Ba4Pt [Pm-3m], +1.5% biaxial strain in the (001) plane, other dimensions held by PET-MAD-S 1.6 (machine-learned potential) → energy relative to the unstrained cell 2.871 meV/atom, mean in-plane stress, positive in tension 0.592 GPa
Ir3FeTa4 [No. 139] by WC → density of states within about 0.2 eV of the Fermi level 0.881 states/eV per atom
Ti8Fe6IrPt [I4/mmm], -3% biaxial strain in the (110) plane by GGA-PBEsol → volume 12.7 Å³ per atom
C6H4Br2O2S [No. 7], (001) plane strained biaxially by +1% by PET-MAD-S 1.6+D3(BJ) (machine-learned potential) → energy relative to the unstrained cell 0.157 meV/atom, mean in-plane stress, positive in tension 0.204 GPa
InIrY [No. 12] by r²SCAN → bulk modulus 86 GPa
Pb2Sn2SeTe3 [No. 12] by PET-MAD-S 1.6 (machine-learned potential) → lowest optical phonon at the zone centre (negative if imaginary) -30.33 cm⁻¹
CoRu2Ta [No. 25] by optB88-vdW → calculated band gap 0.00 eV
SnNa2Br4 [No. 65] by WC → lowest optical phonon at the zone centre (negative if imaginary) 41.90 cm⁻¹
Ga2In2P3Sb [No. 8], with the lattice vectors of In2Ga2As3Sb by r²SCAN → mean distance to the nearest neighbour 2.549 Å, mean distance from the P site to its 4 nearest neighbours 2.565 Å
Cu2AgAlNi12 [No. 2], (010) plane strained biaxially by -1.5% by MACE-MPA-0 (machine-learned potential) → energy relative to the unstrained cell 3.822 meV/atom, mean in-plane stress, positive in tension -3.654 GPa
GST124, 2D slab, uniaxial Δa/a0 = +2% at fixed transverse dimensions, with a the shortest lattice vector by LDA (remark: doubtful: the gap is so narrow that the bands may be inverted) → electron effective mass 0.10 electron masses
ZnNa2SiTe4 [No. 82], 2 GPa by GGA-PBEsol → hole mass (harmonic mean over directions) 0.360 m_e, elastic constant C11 58.85 GPa, elastic constant C12 32.18 GPa, elastic constant C13 26.40 GPa, elastic constant C33 25.57 GPa
NbCa2O4 [No. 139] by GGA-PBEsol → volume 13.3 Å³ per atom
SnGe2SiTe8 [P-4] by PBE0-1/3 → calculated smallest direct gap 1.771 eV, median energy of the optical transitions 4.688 eV
Mn2Sr2OSe2F2 [No. 139], AFM stacking of FM (101) layers by BEEF-vdW → largest spin moment on one atom 4.172 μB
ZnMo2C [No. 166] by rev-vdW-DF2 → density of states within about 0.2 eV of the Fermi level 0.765 states/eV per atom, mean Fermi velocity 3.550 10⁵ m/s
C10H5Cl2NO2 [P-1], at 2 GPa by PET-OMat-S+D3(BJ) (machine-learned potential) → volume 10.1 Å³ per atom; vs experimental value: C10H5Cl2NO2 (P-1) at ambient pressure: volume = 11.82 Å³/atom (173 K, diffraction)
In2Ga3Al2P7 [R3m], +1.5% uniaxial strain along [1-100] by GGA-PBEsol → volume 21.8 Å³ per atom
Ba4CoCuSi6 [Fmm2] by GGA-PBEsol → magnetic moment 0.09 μB per atom
fcc nickel by WC → magnetic moment 0.62 μB per atom; vs experimental value: saturation moment per atom = 0.6 μB (bulk value)
IrCo3Ni [Imm2], +2% biaxial strain in the (010) plane by HSE → calculated band gap 0.00 eV
NiCo3 [No. 139] by r²SCAN → volume 10.7 Å³ per atom
KBaAs [F-43m], on the lattice of KBaSb by LDA → bulk modulus 13 GPa
BaZnGe2O6 [R-3], on the lattice of SrZnGe2O6 by GGA-PBEsol → calculated band gap 3.01 eV
Rh6CrLu [No. 123] by MACE-MPA-0 (machine-learned potential) → shear modulus (Hill average) 92.40 GPa, Young's modulus (Hill average) 240.6 GPa, elastic constant C11 298.3 GPa, elastic constant C12 159.3 GPa, elastic constant C13 151.3 GPa, elastic constant C33 300.9 GPa
MoTiNbS6 [No. 156], (0001) plane strained biaxially by -1% by MS-PBEl (remark: doubtful: the average over energy may be far from the value at the Fermi level itself, and can even change the other way) → density of states within about 0.2 eV of the Fermi level 0.384 states/eV per atom
V2NiGe2 [No. 12] by r²SCAN (remark: doubtful: the average over energy may be far from the value at the Fermi level itself, and can even change the other way) → density of states within about 0.2 eV of the Fermi level 0.657 states/eV per atom
ordered Mg0.5Zn0.5S [No. 1], P1 configuration by PET-OMAD-S (machine-learned potential) → volume 20.8 Å³ per atom
copper molybdate [No. 63], +1.6% [100] uniaxial strain by HLE16 → largest spin moment on one atom 0.494 μB
Y2BiO2 [I4/mmm], +1.2% uniaxial strain along [100] by r²SCAN → density of states within about 0.2 eV of the Fermi level 0.120 states/eV per atom, energy relative to the unstrained cell 0.625 meV/atom, uniaxial stress, positive in tension 0.737 GPa
TiSc2O [No. 194], (0001) plane strained biaxially by -1% by SevenNet-l3i5 (machine-learned potential) → volume 15.8 Å³ per atom
PbCd2SeTe2 [P3m1] by PET-OMAD-S (machine-learned potential) → formation energy -0.34 eV per atom